Calculated properties

Compound  Space group  System  experiment  Theory  Remark  Result
Hf3TaRu4  P4/mmm  neutral Ru vacancy (14-fold site), 32-atom cell  -  HISS  doubtful  electronic density of states near the Fermi level (within about 0.4 eV) 0.200 states/eV per atom
BiInS3  Cm  -  BiInS3 (Pnma): band gap 1.3 eV (film, 500 nm, optical absorption)  DFT (LDA)  -  computed bandgap 0.84 eV
ordered Sn0.1875Ge0.75Si0.0625  P3m1  Al_Sn (site 2 of 3), 1 of 9 replaced  -  DFT (r2SCAN)  -  lattice constant a 4.091 Å; unit-cell parameter c 27.13 Å; mean distance between the dopant and its 4 nearest neighbours 2.459 Å; relative change in mean atomic volume -1.058 %
SnTe3  P4/mmm  (110)-oriented surface, film thickness 15.7 Å  -  DFT (r2SCAN)  doubtful  vacuum work function 4.61 eV
Pd2NiAu  R-3m  (10-10) surface, 7.9 Å film  -  DFT (PBEsol)  -  net magnetization 0.33 Bohr magnetons per atom
MgCdSSe  Pm  Br_S (next to 3 Cd and 1 Mg), 1 of 8 replaced  -  DFT (r2SCAN)  -  ΔE_sub 1.33 eV
Pb5S2I6  C2/m  2D form, 2L  -  rVV10  -  ionisation energy 5.98 eV
FeGa2Al6  P-62m  -  -  DFT (PBEsol)  -  compression modulus 91 GPa
Cu2ZnO3  Pmmn  (100)-oriented surface, film thickness 3.9 Å  -  WC  -  electron affinity (EA) 5.47 eV
Zr3FeAl3Si2  P-62m  (10-10)-oriented surface, film thickness 22.8 Å  -  DFT (PBEsol)  -  electronic density of states near the Fermi level (within about 0.2 eV) 0.592 states/eV per atom
Ta3W4  I4/mmm  (101)-oriented surface, film thickness 9.5 Å  -  DFT (PBEsol)  -  vacuum work function 4.17 eV
lithium oxide (Li2O)  -  thin film exposing the (311) face, ~14 Å thick, outermost Li replaced by Cu  -  hybrid DFT (HSE06)  -  computed minimum direct band gap 3.451 eV
Pd5ZnP  P4/mmm  neutral Pd_i, simulation box of 28 atoms  -  OFR2  -  electronic density of states near the Fermi level (within about 0.4 eV) 0.419 states/eV per atom
Au2SnSb  R-3m  (11-20)-oriented surface, film thickness 14.2 Å  -  DFT (LDA)  -  vacuum work function 4.72 eV
Ti3Nb2Al2C3  R-3m  neutral V_Ti (6-fold site), simulation box of 40 atoms  -  DFT (r2SCAN)  -  electronic density of states near the Fermi level (within about 0.4 eV) 0.315 states/eV per atom
NbW2Ge2Si4  Fmm2  Mn substituting for Nb, 1 in 4  -  r2SCAN+rVV10  doubtful: it includes the strain energy of another functional's geometry  ΔE_sub 1.48 eV
C15 YbIr2  -  -  -  r2SCAN-L  -  electronic density of states near the Fermi level (within about 0.4 eV) 0.865 states/eV per atom
vanadium monoxide (VO)  -  thin film exposing the (11-20) face, around 9 Å in thickness  -  DFT (LDA)  -  vacuum work function 3.64 eV
ScNi4Cu  F-43m  neutral Cu_Ni, simulation box of 24 atoms  -  DFT (r2SCAN)  -  mean outward displacement of first-shell atoms from the defect site 0.017 Å; maximum host-atom displacement 0.024 Å
CdPbAsP  Cc  (010) surface, 4.3 Å film  -  WC  -  ionisation energy 5.16 eV
NaBaSrO6I  F-43m  -  -  MN12-L  doubtful  hole conductivity effective mass (directional harmonic mean) 1.620 m0
anti-CdCl2-type diyttrium carbide  -  (11-20)-oriented surface, film thickness 5.3 Å  -  DFT (PBEsol)  -  electronic density of states near the Fermi level (within about 0.2 eV) 1.175 states/eV per atom
MgCd2ZnO4  P3m1  neutral Cd vacancy (site 2 of 4), 48-atom cell  -  DFT (PBEsol)  doubtful: the moment doesn't fit the electron count, so bands are partly filled on this k-mesh  computed maximum bandgap in the neighbourhood of the Fermi energy 0.232 eV; computed gap between the highest occupied and lowest unoccupied levels 0.000 eV
LaAu2In2  I4/mmm  (100)-oriented surface, film thickness 4.4 Å  -  SOGGA  -  computed bandgap 0.00 eV